DFT results

DFT-PBE predicts that YScInN3 (P3m1) has a bulk modulus of 169 GPa.
EAM (force field) gives FeCoNi (I4mm) a bulk modulus of 155 GPa. Measurements on FeCoNi (alloy, Fm-3m) find a bulk modulus of 177 GPa (from single-crystal sound velocities).